Calculated properties

| compound | space group | system | expt. | theory | remark | calculated band gap [eV] |
|---|---|---|---|---|---|---|
| Janus SnSSe | P3m1 | sheet, 2 layers | SnSSe (alloy, P-3m1): band gap 1.59 eV (nanostructure, diffuse reflectance) | HSE06 hybrid DFT | - | 1.49 |
| WP | - | (100) film, about 9 Å thick | - | AM05 | - | 0.00 |
| (100)-oriented tetragonal hafnium(IV) oxide surface | - | 7.2 Å thick layer | bulk HfO2 (phase not stated): band gap 5.8 eV (approximate value) | DFT (PBE) | - | 3.81 |
| orthorhombic Hf2PbSi | Pmn21, #31 | - | - | HSE06 hybrid DFT | doubtful: the step to a band edge, which was taken from another method's bands, may not hold here | 0.00 |